{"compound": "HfZrN2", "space_group": "P-6m2", "method": "r2SCAN", "density of states within about 0.2 eV of the Fermi level [states/eV per atom]": 0.256}
{"compound": "Hf2Zr3TiC2N4", "space_group": "Amm2, #38", "method": "PBE", "volume [Å³ per atom]": 11.9}
{"compound": "strontium disilicide", "space_group": "I4_1/amd, #141", "method": "LDA", "lattice constant a [Å]": 4.348, "lattice constant c [Å]": 13.66, "density [g/cm³]": 3.698, "mean distance to the nearest neighbour [Å]": 2.583, "shortest distance between two atoms [Å]": 2.306, "experiment": "a = 4.438, c = 13.83 Å (α-ThSi2 type), density = 3.51 g/cm³ (α-ThSi2 type, high-pressure high-temperature synthesised form, X-ray diffraction)"}
{"compound": "rock-salt zinc(II) oxide (001)", "space_group": "Fm-3m, #225", "system": "6.5 Å film", "method": "HSE06@PBE", "electron affinity [eV]": 4.26, "experiment": "ZnO (P63mc): electron affinity = 4.3 eV"}
{"compound": "titanium orthosilicate (010)", "space_group": "Cmmm, #65", "system": "15.7 Å film", "method": "rigid-ion Morse (force field)", "surface energy [J/m²]": 1.72}
{"compound": "half-Heusler NiMnSb (110)", "space_group": "F-43m, #216", "system": "6.2 Å film", "method": "LDA", "work function [eV]": 4.43}
{"compound": "fluorite-type CoSi2", "space_group": "Fm-3m", "system": "(110) surface, 9.4 Å film", "method": "r2SCAN", "remark": "doubtful: it includes the strain energy of another functional's geometry", "surface energy [J/m²]": 1.95}
{"compound": "Cd6S5Te", "space_group": "P1, #1", "method": "LDA", "remark": "doubtful: the gap is so narrow that the bands may be inverted", "electron effective mass [electron masses]": 0.07}
{"compound": "rock-salt scandium mononitride", "method": "PBEsol", "lattice constant a [Å]": 4.465, "density [g/cm³]": 4.401, "mean distance to the nearest neighbour [Å]": 2.232, "shortest distance between two atoms [Å]": 2.232, "experiment": "a = 4.44 Å (diffraction), density = 4.21 g/cm³ (B1)"}
{"compound": "fluorite-type Al2Cu", "space_group": "Fm-3m", "system": "neutral N interstitial, 24-atom cell", "method": "PBEsol", "density of states within about 0.4 eV of the Fermi level [states/eV per atom]": 0.320}
{"compound": "TiSiGe (100)", "space_group": "Fdd2, #43", "system": "4.9 Å film", "method": "PBEsol", "density of states within about 0.2 eV of the Fermi level [states/eV per atom]": 0.503}
{"compound": "face-centered cubic palladium (001)", "system": "5.9 Å film", "method": "PBE", "remark": "doubtful: it includes the strain energy of another functional's geometry", "surface energy [J/m²]": 1.55, "experiment": "Pd (fcc, Fm-3m): mean surface energy = 2.1 J/m²"}
{"compound": "ilmenite nickel(II) titanate (0001)", "space_group": "R-3, #148", "system": "4.5 Å film", "method": "r2SCAN", "remark": "not the ground state", "electron affinity [eV]": 1.92}
{"compound": "VSiC2", "space_group": "P3m1", "method": "r2SCAN", "density of states within about 0.4 eV of the Fermi level [states/eV per atom]": 0.383}
{"compound": "Li6CdTl5", "space_group": "P3m1", "system": "Sn substituting for Tl (site 5 of 5), 1 in 15", "method": "PBEsol", "density of states within about 0.4 eV of the Fermi level [states/eV per atom]": 0.335}
{"compound": "Sb3AsO6", "space_group": "P21", "method": "PBEsol+D3(BJ)", "hole mass (harmonic mean over directions) [m_e]": 1.392}
{"compound": "Mg3CuO4", "space_group": "Pm-3m, #221", "method": "r2SCAN", "density of states within about 0.4 eV of the Fermi level [states/eV per atom]": 0.166}
{"compound": "AuAg", "space_group": "R-3m, #166", "system": "neutral Au-on-Ag antisite, 32-atom cell, Au-rich", "method": "PET-OMAD-S (machine-learned potential)", "formation energy [eV]": -0.07}
{"compound": "Au4PbGe", "space_group": "I-4m2, #119", "method": "PBEsol", "energy of mixing from Au2Pb and Au2Ge in the Fd-3m structure [meV/atom]": -3.084}
{"compound": "NbMoIr2Si2", "space_group": "Pmc2_1, #26", "method": "PBEsol", "formation energy [eV per atom]": -0.73}
{"compound": "KNaTe", "space_group": "Pnma, #62", "method": "PBE", "lattice constant a [Å]": 8.643, "lattice constant b [Å]": 5.148, "lattice constant c [Å]": 9.386, "density [g/cm³]": 3.017, "mean distance to the nearest neighbour [Å]": 3.292, "shortest distance between two atoms [Å]": 3.157, "experiment": "a = 8.521 Å (Guinier X-ray powder diffraction, on the paper's own axes)"}
{"compound": "Bi2Si3O9", "space_group": "P6_3/m, #176", "method": "PBEsol", "calculated widest gap near the Fermi level [eV]": 3.463, "calculated gap between filled and empty levels [eV]": 3.463}
{"compound": "PbSb2O6-type SrSb2O6", "space_group": "P-31m", "system": "(10-11) surface, 7.0 Å film", "method": "PBEsol", "electron affinity [eV]": 4.39}
{"compound": "Ge4HfSn2SiO16", "space_group": "P1, #1", "method": "MACE-MPA-0 (machine-learned potential)", "bulk modulus [GPa]": 16}
{"compound": "YRuBi", "space_group": "F-43m, #216", "system": "neutral Bi-on-Ru antisite, 24-atom cell", "method": "PBE", "mean outward shift of the defect site's first shell of neighbours [Å]": 0.273, "largest shift of a host atom [Å]": 0.401}
{"compound": "gamma′-tetrairon nitride", "method": "r²SCAN+rVV10", "magnetic moment [μB per atom]": 2.17, "experiment": "saturation moment per atom = 1.8 μB"}
{"compound": "NaLiNb2O6", "space_group": "R3, #146", "method": "HSE06@PBE", "calculated band gap [eV]": 5.07}
{"compound": "zinc orthostannate (010)", "space_group": "Pbam, #55", "system": "9.7 Å film", "method": "r2SCAN", "ionization energy [eV]": 6.38, "experiment": "Zn2SnO4 (Fd-3m): ionisation energy = 7.94 eV"}
{"compound": "δ-molybdenum mononitride", "space_group": "P6_3mc, #186", "system": "neutral H at an interstitial site, 32-atom cell", "method": "PBE", "density of states within about 0.4 eV of the Fermi level [states/eV per atom]": 0.400}
{"compound": "AuCuIn2", "space_group": "P-3m1", "system": "(10-10) surface, 7.3 Å film", "method": "PBEsol", "surface energy [J/m²]": 0.83}
{"compound": "Hf2NbCN2", "space_group": "I4mm, #107", "method": "PBEsol", "density of states within about 0.4 eV of the Fermi level [states/eV per atom]": 0.317}
{"compound": "TiZn", "system": "(110)-oriented slab, about 9 Å thick, with Pd for the outermost Zn", "method": "PBEsol", "density of states within about 0.2 eV of the Fermi level [states/eV per atom]": 0.887}